crystal & space group & method & remark & result & measured \\
\hline
O'3-NaNiO2 & C2/m & HSE06+D3 & - & site-resolved spin magnetic moment of Ni 0.86 Bohr magnetons & ordered moment 1 μB (monoclinic Jahn-Teller distorted layered structure, powder, for Ni, neutron diffraction) \\
CsCl-type CsI & Pm-3m, No. 221 & BLYP & - & TO phonon frequency at Γ 35.6 cm⁻¹ & zone-centre TO phonon 62 cm⁻¹ (infrared reflectivity oscillator fit) \\
C15 Fe2Gd & Fd-3m, No. 227 & HSE06 & - & formation energy per atom 0.09 eV per atom & formation enthalpy -34.79 kJ/mol, or -0.1202 eV/atom (298 K, solution calorimetry in molten Al) \\
tetragonal BiOI & - & revPBE+D3 & - & calculated lowest direct bandgap 1.90 eV & smallest direct gap 1.94 eV (298 K, optical absorption) \\
In2Te3 & Imm2 & PET-MAD (a learned potential that was trained on r2SCAN), at its own relaxed structure and not DFT's & - & atomic volume 36.9 Å³/atom & In2Te3 (F-43m): volume 35.18 Å³/atom (diffraction) \\
cubic ZrO2 & Fm-3m & B3LYP & - & unit cell dimension a 5.117 Å & a = 5.07 Å (fluorite) \\
BiSbTeSe2 & R3m & RPBE & it relaxed far from the starting structure & atomic volume 38.5 Å³/atom & - \\
Cu2ZnSnS4 & I-4 & optB88-vdW & - & formation energy per atom -0.52 eV per atom & formation enthalpy -468 kJ/mol, or -0.606 eV per atom (at 298 K, by reaction calorimetry from simple sulphides) \\
CuCa2O3 & Immm, No. 71 & r2SCAN+D3 & - & speed of sound for longitudinal waves 7.25 km s⁻¹; transverse sound velocity v_t 4.13 km s⁻¹; T_Debye 583 K & Debye temperature 521 K (single crystal, calorimetric, heat capacity) \\
FeLa4Sb2S10 & Pbcm, No. 57 & r2SCAN+D3 & - & formation energy per atom -1.68 eV per atom & - \\
SrNa2GeS4 & R3c, No. 161 & LDA & - & unit cell dimension a 23.058 Å; lattice constant c 6.805 Å & a = 23.543, c = 6.946 Å (296 K, diffraction) \\
AgVO8I2 & Pccn, No. 56 & PBE & - & unit cell dimension a 10.790 Å; b lattice parameter 18.996 Å; lattice constant c 14.182 Å & - \\
half-Heusler ZnLiN & - & r2SCAN & - & atomic volume 9.6 Å³/atom & volume 9.67 Å³/atom (diffraction) \\
alpha-Sc & - & PBE0 & - & magnetic moment 0.73 μB per atom & - \\
hexagonal Laves phase Os2Y & - & r2SCAN+D4 & - & magnetic moment 0.00 μB per atom & - \\
monoclinic MoO2 & - & PBEsol & - & formation energy per atom -2.03 eV per atom & formation enthalpy -588.9 kJ/mol (298 K) \\
hexagonal HfB2 & - & BEEF-vdW & - & second-order elastic constant C33 454 GPa; second-order elastic constant C44 266 GPa; second-order elastic constant C66 267 GPa & - \\
tetragonal MgH2 & - & r2SCAN+D4 & - & atomic volume 9.9 Å³/atom & volume 10.27 Å³/atom (diffraction) \\
ThCr2Si2-type Pd2BaAs2 & - & MS2 & - & atomic volume 20.8 Å³/atom & - \\
spinel-type K2HgC4N4 & - & B3LYP & - & atomic volume 25.3 Å³/atom & volume 23.61 Å³/atom (diffraction) \\
tetragonal Pb2CsBr5 & - & r2SCAN+rVV10 & - & unit cell dimension a 8.452 Å; lattice constant c 14.983 Å & a = 8.493, c = 15.179 Å (layered tetragonal, single crystal, 300 K, single-crystal XRD) \\
antimonselite (Sb2Se3) & - & r2SCAN-L & - & unit cell dimension a 12.449 Å; b lattice parameter 4.007 Å; lattice constant c 11.839 Å & a = 11.781, b = 3.977, c = 11.631 Å (powder X-ray diffraction, on the paper's own axes) \\
B6O & R-3m & vdW-DF-cx & - & formation energy per atom -0.72 eV per atom & - \\
Ti2Nd2O7 & P2_1, No. 4 & PBE & - & static k value 41.4 & static permittivity 36.5 (ceramic, at 9.1 GHz) \\
chalcopyrite AgInS2 & I-42d & PBEsol & - & formation energy per atom -0.43 eV per atom & - \\
Ca3Al2Si3O12 & Ia-3d & BLYP & - & second-order elastic constant C33 277 GPa; second-order elastic constant C44 92.8 GPa; second-order elastic constant C66 92.8 GPa & C44 104.6 GPa (grossular, garnet, single crystal, 298 K, 99 mol% grossular) \\
La10OSe14 & I41/acd & MS2 & - & formation energy per atom -2.27 eV per atom & - \\
Ta2NiBa3O9 & P-3m1, No. 164 & revPBE+D3 & of the electrons alone, at long wavelengths & real part of the refractive index 2.31; Δn 0.00724 & - \\
scheelite-type ZrGeO4 & - & revPBE & - & formation energy per atom -2.33 eV per atom & - \\
alpha-Sn & Fd-3m & r2SCAN+rVV10 & - & TO phonon frequency at Γ 192 cm⁻¹; zone-center LO phonon frequency 192 cm⁻¹ & zone-centre TO phonon 6 THz (α (diamond type)), zone-centre LO phonon 6 THz (α (diamond type)) \\
Cu3Pt & Pm-3m, No. 221 & MS2 & - & unit cell dimension a 3.662 Å & a = 3.717 Å (cubic) \\
BiRbGeS4 & P2_1/c, No. 14 & HSE06 & - & calculated lowest direct bandgap 3.04 eV & - \\